Computed values

r2SCAN predicts that a neutral Cu-on-Si antisite defect (Cu_Si) (4-fold site) in tetragonal Ca2 Cu1 Pt4 Si3 in P-4m2 (cell size N_atoms = 30) has a density of states within about 0.4 eV of the Fermi level of 0.453 states/eV per atom. SevenNet-l3i5 (machine-learned potential) predicts that substitutional Bi on the As site (Bi_As) (site 2 of 3) in rhombohedral Al2 As5 Ga4 P1 in R3 (on 1 of 20 sublattice sites) has a substitution energy of 1.27 eV. LDA predicts that monoclinic Al1 Ga2 O6 Sc1 in C2/c has a theoretical smallest direct gap of 3.149 eV. PBEsol predicts that substitutional Ca on the La site (Ca_La) in monazite-type lanthanum vanadate (on 1 of 4 sublattice sites) has a net spin moment of the cell of 1 μB and a largest spin moment on one atom of 0.123 μB. SevenNet-0 (machine-learned potential) gives a hexagonal Al3 Rh1 Sn2 Y3(10-10) slab in P-62m (18.6 Å thin film) a surface energy of 0.91 J/m2. PBEsol predicts that monoclinic Ge1 S5 Sc6 in C2/m has a volume of 17.6 Å³/atom. When undoped MoO3 (orthorhombic alpha-MoO3, Pnma) is measured, the band gap is 3.2 eV. r2SCAN+rVV10 predicts that substitutional Zr on the Mo site (Zr_Mo) in alpha-molybdenum(VI) oxide (with 25% zirconium) has a theoretical widest gap near the Fermi level of 0.867 eV and a theoretical gap between filled and empty levels of 0.867 eV. HSE06 predicts that Ni substituting for Cr in CrSbSe3 in Pnma (1 in 8) (remark: doubtful: it includes the strain energy of another functional's geometry) has a substitution energy of 1.48 eV.